rhombohedral Cs$_{2}$BiPb$_{3}$ in #166; DFT (PBEsol); cell volume per atom: 36.9 Å³/atom
cubic Sr$_{2}$HfSnO$_{6}$ in #225; DFT (r2SCAN); cell volume per atom: 13.6 Å³/atom
CaCu5-type YNi$_{5}$, (0001)-plane biaxial strain: +3%; DFT (PBEsol); lattice parameter along the a axis: 4.953 Å; c: 3.818 Å; mass density: 7.827 g/cm^3; nearest-neighbor distance averaged over all atoms: 2.464 Å; shortest Y nearest-neighbour distance: 2.860 Å; distance from Y to its farthest first-shell neighbor: 3.127 Å [measured: unstrained YNi5 (CaCu5 type, P6/mmm): density = 7.76 g/cm³ (X-ray density from lattice constants); unstrained YNi5 (hexagonal, P6/mmm): a = 4.883, c = 3.967 Å]
monoclinic Pt$_{2}$GeSi in #11, (010)-plane biaxial strain: +0.5%; DFT (PBE); cell volume per atom: 16.2 Å³/atom
tetragonal IrCuAl$_{2}$ in #123, under an applied pressure of 4 GPa; DFT (PBEsol); lattice parameter along the a axis: 2.947 Å; c: 5.926 Å; mass density: 9.992 g/cm^3; nearest-neighbor distance averaged over all atoms: 2.547 Å; shortest Ir nearest-neighbour distance: 2.577 Å; distance from Ir to its farthest first-shell neighbor: 2.577 Å
rhombohedral Al$_{3}$GaO$_{6}$ in #148, (0001)-plane biaxial strain: -1%; HSE06@PBE; calculated minimum direct band gap: 6.943 eV [measured: Al3GaO6 (alloy, R-3c): band gap = 7.88 eV (film, XPS energy-loss onset)]
monoclinic YGaAlN$_{3}$ in #8; DFT (PBE); lowest zone-center optical phonon frequency (negative if imaginary): 132.7 1/cm; average ε$_{∞}$: 5.847; direction-averaged n(0): 2.418
rhombohedral HfSiC$_{2}$ in #160; rSCAN; cell volume per atom: 13.1 Å³/atom
HfMoTe$_{4}$, nanosheet; LAK; workfunction: 5.27 eV
L12 ScAl$_{3}$ in #221; CHGNet 0.3.0 (machine-learned potential); cell volume per atom: 17.4 Å³/atom
Gd3Pt4Au7 in Pnnm; PBE+U; formation energy per atom: -0.56 eV/atom
monoclinic Ag$_{3}$In$_{3}$PbSb in #6; revPBE; density of states within about 0.2 eV of the Fermi energy: 0.393 states/eV per atom
Ni2NH in P-4m2, at 16 GPa; DFT (PBE); average Fermi velocity: 1.830 10⁵ m/s
monoclinic NbW$_{7}$ in #10; optB88-vdW; density of states within about 0.2 eV of the Fermi energy: 0.434 states/eV per atom
hexagonal La$_{2}$LuScO$_{6}$ in #187, fixed Y$_{2}$LuScO$_{6}$ cell; DFT (PBEsol); lowest zone-center optical phonon frequency (negative if imaginary): 66.50 1/cm; average ε$_{∞}$: 4.450; direction-averaged n(0): 2.109; optical anisotropy Δn (n$_{e}$ − n$_{o}$): -0.004
orthorhombic YCuZn in #44; DFT (PBE); mass density: 6.316 g/cm^3; nearest-neighbor distance averaged over all atoms: 2.690 Å; lattice parameter along the a axis: 4.390 Å; cell length b: 7.050 Å; c: 7.401 Å; mean distance between the yttrium site and the 14 closest atoms: 3.163 Å
FeCo2NiB4 in Pm; revPBE (remark: doubtful); density of states within about 0.2 eV of the Fermi energy: 0.230 states/eV per atom
orthorhombic Sn$_{2}$GeSi in #25, (100)-plane biaxial strain: +1.5%; PW91; density of states within about 0.2 eV of the Fermi energy: 0.082 states/eV per atom
trigonal HfTe$_{2}$ in #164, -3% strain applied along the [1$\bar{1}$00] axis; r2SCAN+rVV10; cell volume per atom: 30.3 Å³/atom
NbTi5C2N2 in C2, -2% biaxial strain in the (001) plane; GFN1-xTB (tight binding); elastic strain energy: 9.976 meV/atom; average in-plane normal stress (+ tensile, − compressive): -7.552 GPa
rhombohedral Sb$_{2}$Se$_{3}$; PBE+D3(BJ); cell volume per atom: 26.2 Å³/atom [measured: Sb2Se3 (Pnma): volume = 26.92 Å³/atom (diffraction)]
orthorhombic MgSi$_{2}$O$_{4}$ in #74; MACE-MPA-0 (machine-learned potential); lowest zone-center optical phonon frequency (negative if imaginary): 114.0 1/cm
rhombohedral Sc$_{2}$Se$_{2}$Te in #160, (0001)-plane biaxial strain: -1.5%; PBE+D3(BJ); lowest zone-center optical phonon frequency (negative if imaginary): 63.72 1/cm
NiPd3 in Pm-3m, on the lattice of Al3Ni; DFT (PBE); elastic stiffness constant C$_{44}$: 82.64 GPa; maximum local spin moment: 0.811 μ_B; Poisson's ratio (Voigt–Reuss–Hill average): 0.351; polycrystalline longitudinal elastic wave velocity v$_{l}$: 4.814 km/s; shear sound speed (polycrystalline): 2.306 km/s; Debye temperature from elastic constants: 318.8 K
NiCu2 in Fm-3m; DFT (PBE); cell volume per atom: 13.7 Å³/atom
orthorhombic GePb$_{2}$C$_{2}$Sn in #44; PET-MAD-S 1.6 (machine-learned potential); B$_{0}$: 71 GPa
tetragonal MgSnO$_{2}$ in #99; rev-vdW-DF2; formation energy per atom: -1.95 eV/atom
orthorhombic Sn$_{2}$Si$_{3}$ in #44; DFT (LDA) (remark: doubtful); density of states within about 0.2 eV of the Fermi energy: 0.067 states/eV per atom
tetragonal PbZn$_{4}$Se$_{5}$ in #139; MACE-MPA-0 (machine-learned potential) (remark: without LO-TO splitting); highest phonon wavenumber at q = 0 (without LO–TO splitting): 193 1/cm
GeSn2N4 in P21/m, +1.8% shear strain between [100] and [010]; AM05 (remark: doubtful); direction-averaged hole mass m$_{h}$ (harmonic mean): 4.787 m₀
monoclinic In$_{6}$Al$_{2}$N$_{7}$Sb in #8; HSEsol; calculated band-gap energy: 0.00 eV
trigonal SnC in #156; DFT (r2SCAN); E − E(P63mc): 0.19 meV/atom